DFT results

| formula | space group | system | theory | remark | result | measured |
|---|---|---|---|---|---|---|
| trigonal Mg2Zn2S3Se | P3m1 | - | BLYP | - | average volume per atom 23.4 A^3/atom | - |
| cubic BaTiO3 | Pm-3m | - | PW91+U | - | average volume per atom 13.3 A^3/atom | volume 12.86 Å³/atom (diffraction) |
| titanium nitride TiN | - | - | PBEsol | - | bulk modulus B0 301 GPa | bulk modulus 292 GPa |
| marcasite-type OsP2 | - | - | PBEsol | doubtful | static dielectric constant 30.0 | - |
| orthorhombic tungsten titanium silicide WTiSi2 | Pmc2_1 | - | SevenNet-0 (machine-learned potential) | without LO-TO splitting | maximum zone-center phonon frequency (no LO-TO splitting) 391 1/cm | - |
| Ti2MoN3 | P-3m1 | - | MACE-MPA-0 (machine-learned potential) | - | lowest zone-center optical phonon frequency (negative if imaginary) 104.2 1/cm | - |
| tetragonal CuMnAs | - | biaxially strained by -3% in the (001) plane | PBE | - | magnetic moment 0.00 μB/atom | - |
| tetragonal strontium lead hafnium oxide SrPbHf2O6 | I4mm | - | PBE | - | average volume per atom 14.4 A^3/atom | - |
| hexagonal lithium zinc boride LiZn3B | P6/mmm | - | PBEsol | doubtful: it includes the strain energy of another functional's geometry | E_f 0.23 eV/atom | - |
| TiSiO4 | Cmmm | - | LDA | - | computed smallest direct gap 1.010 eV | - |
| orthorhombic strontium thallium manganese fluoride SrTlMn2F7 | Imma | - | PBE+U | - | average volume per atom 16.4 A^3/atom | - |
| cubic manganese selenide MnSe2 | Pa-3 | - | RPBE | - | N(E) within ~0.4 eV of EF 0.591 states/eV per atom; spin polarisation near the Fermi level -84.19 %; largest atomic spin magnetic moment 1.161 Bohr magnetons | MnSe2 (pyrite, Pa-3): ordered moment 5 μB (for Mn) |
| hexagonal SiO2 | P6_222 | uniaxially strained by +1.5% along [1-100] | PBE+D3(BJ) | - | average electron effective mass 0.53 m_e | SiO2 (amorphous): electron mass 0.5 m_e (film, tunnelling effective mass, thermally grown thin oxide, Fowler-Nordheim tunnelling) |
| La3YAl4O12 | Im-3m | - | PBEsol | - | a-axis lattice constant 7.496 Å; mass per unit volume 6.351 g/cm^3; average nearest-neighbor distance 2.028 Å | - |
| trigonal SnGe9Si6 | P3m1 | uniaxial ε_[0001] = +1%, ε⊥ = 0 | GFN1-xTB (tight binding) | - | energy relative to the unstrained structure 1.034 meV/atom; axial stress under uniaxial loading (tensile positive) 1.367 GPa | - |
| orthorhombic lithium aluminum bromide LiAlBr4 | Cmmm | - | PBE+D3(BJ) | without LO-TO splitting | maximum zone-center phonon frequency (no LO-TO splitting) 356 1/cm | - |